{"formula": "CaMgC3", "sg": "Pmn21", "xc": "r2SCAN+D3(BJ)-ATM", "mh* (harmonic average over directions) [m₀]": 1.168, "largest normal-mode wavenumber at the simulation cell's Brillouin-zone center [1/cm]": 1783}
{"formula": "CuAg3Br4", "sg": "No. 215", "xc": "PET-OMat-S (machine-learned potential)", "Voigt–Reuss–Hill shear modulus [GPa]": 5.15, "Hill-averaged Young's modulus [GPa]": 14.66, "largest normal-mode wavenumber at the simulation cell's Brillouin-zone center [1/cm]": 140.1, "ΔH_mix relative to CuBr (F-43m) and AgBr (F-43m) [meV atom⁻¹]": 3.096, "νH": 0.423, "longitudinal wave speed cL in a polycrystal [km s⁻¹]": 2.772}
{"formula": "ZrSnPtS4Se2", "sg": "No. 8", "xc": "HSE06", "calculated bandgap [eV]": 1.2}
{"formula": "Ta8Pd", "sg": "No. 139", "xc": "OFR2", "mean atomic volume [A^3/atom]": 17}
{"formula": "CuAgSe4O10", "sg": "P-1", "xc": "rVV10", "remark": "doubtful: the cells may be in different spin or electronic states, so their differences needn't come from the stated change", "largest normal-mode wavenumber at the simulation cell's Brillouin-zone center [1/cm]": 757.9}
{"formula": "ScAuAg", "sg": "No. 107", "case": "-1% strain applied along the [110] axis", "xc": "r2SCAN", "average DOS within approximately ±0.2 eV of the Fermi level [states/eV per atom]": 0.345, "⟨vF⟩ [10⁵ m/s]": 5.769, "strain energy Es [meV atom⁻¹]": 1.067, "applied uniaxial stress (σ > 0 for tension) [GPa]": -1.833}
{"formula": "RbNaHgF6", "sg": "No. 149", "case": "in the unit cell of CsNaHgF6", "xc": "r2SCAN+SOC", "calculated bandgap [eV]": 0.0}
{"formula": "MgAg2Cu", "sg": "No. 139", "xc": "r2SCAN", "average DOS within approximately ±0.2 eV of the Fermi level [states/eV per atom]": 0.282, "⟨vF⟩ [10⁵ m/s]": 12.74}
{"formula": "TaHf4VC3", "sg": "No. 156", "xc": "PET-OMat-S (machine-learned potential)", "bulk modulus K [GPa]": 157}
{"formula": "Ta3NbW2C3", "sg": "No. 156", "xc": "r2SCAN", "room-temperature resistivity [μΩ cm]": 22}
{"formula": "GaAlSSe2", "sg": "Cc", "xc": "OFR2", "mh* (harmonic average over directions) [m₀]": 0.563}
{"formula": "Si2Se3", "sg": "No. 166", "xc": "HSE06", "calculated bandgap [eV]": 0.0}
{"formula": "BaSiClF5", "sg": "No. 107", "xc": "r2SCAN", "remark": "doubtful: the cell and its end members may not have kept one structure", "ΔH_mix relative to BaSiF6 (Fm-3m) and BaSiCl6 (Fm-3m) [meV atom⁻¹]": -16.72}
{"formula": "In3Ga2Al2Sb7", "sg": "R3m", "xc": "r2SCAN", "remark": "doubtful: the gap is so narrow that the bands may be inverted", "mh* (harmonic average over directions) [m₀]": 0.064}
{"formula": "SrRh2As2", "sg": "No. 139", "xc": "r2SCAN", "density [g cm⁻³]": 7.391, "average nearest-neighbor distance [Å]": 2.620, "a [Å]": 4.038, "lattice parameter c [Å]": 12.21, "average Rh-site bond length (4 nearest neighbors) [Å]": 2.448, "measured": "a = 4.112, c = 11.431 Å (single crystal, single-crystal X-ray diffraction)"}
{"formula": "Sr5Se4Te", "sg": "No. 87", "xc": "r2SCAN", "softest optical mode frequency at q = 0 (negative if unstable) [1/cm]": 66.45, "κl,avg (300 K) [W/(m K)]": 6.554, "κL perpendicular to c at room temperature [W/(m K)]": 6.352, "c-axis component of the lattice thermal conductivity tensor at room temperature [W/(m K)]": 6.958, "κl,avg (300 K, no isotope scattering) [W/(m K)]": 6.728}
{"formula": "In2O3", "sg": "No. 12", "xc": "PBEsol", "softest optical mode frequency at q = 0 (negative if unstable) [1/cm]": 43.88}
{"formula": "ZnCd4S2Se3", "sg": "R3m", "xc": "r2SCAN", "remark": "doubtful", "static dielectric constant ε0": 10}
{"formula": "BaCuZnAl", "sg": "No. 160", "xc": "r2SCAN", "mean atomic volume [A^3/atom]": 24}
{"formula": "Au3TaSe2Te2", "sg": "No. 35", "xc": "PBEsol", "E_form [eV per atom]": -0.2}
{"formula": "NbTaMo4", "sg": "No. 65", "case": "[100], [001] shear strain component = +4.5%", "xc": "PBEsol", "average DOS within approximately ±0.2 eV of the Fermi level [states/eV per atom]": 0.451, "strain energy Es [meV atom⁻¹]": 15.23, "shearing stress [GPa]": 6.659}
{"formula": "Au2S", "sg": "Pn-3m", "xc": "PET-OMAD-S+D3(BJ) (machine-learned potential)", "mean atomic volume [A^3/atom]": 23, "measured": "volume 21.09 Å³/atom (diffraction)"}
{"formula": "RbHS", "sg": "No. 11", "case": "under biaxial strain of +0.75% in the (010) plane", "xc": "r2SCAN", "static dielectric constant ε0": 6}
{"formula": "Ga2AlSb3", "sg": "C2221", "xc": "PBEsol", "E_form [eV per atom]": -0.1}
{"formula": "MgAl2Se4", "sg": "No. 111", "xc": "PBEsol", "bulk modulus K [GPa]": 41}
{"formula": "VNb5N6", "sg": "No. 189", "xc": "PET-OMat-S (machine-learned potential)", "softest optical mode frequency at q = 0 (negative if unstable) [1/cm]": 189.8}
{"formula": "SnF4", "sg": "No. 217", "xc": "HSE06+D3", "remark": "doubtful: two programs disagree under rVV10", "calculated bandgap [eV]": 5.1}
{"formula": "TiZrSn2P2", "sg": "No. 99", "xc": "LDA", "average DOS within approximately ±0.2 eV of the Fermi level [states/eV per atom]": 0.512}
{"formula": "Nb2O5", "sg": "Pmmn", "xc": "r2SCAN", "density [g cm⁻³]": 4.495, "a [Å]": 3.823, "b-axis length [Å]": 12.92, "lattice parameter c [Å]": 3.977, "average Nb-site bond length (6 nearest neighbors) [Å]": 2.011, "measured": "Nb2O5 (monoclinic): density 4.6 g/cm³"}
{"formula": "BaTiS3", "sg": "No. 12", "xc": "PBEsol", "softest optical mode frequency at q = 0 (negative if unstable) [1/cm]": -105.6}
{"formula": "ErSBr", "sg": "No. 59", "xc": "r2SCAN+D3(BJ)", "E_form [eV per atom]": -2.4}
{"formula": "Zr2TiNbN4", "sg": "No. 156", "xc": "HSE06", "calculated bandgap [eV]": 0.0}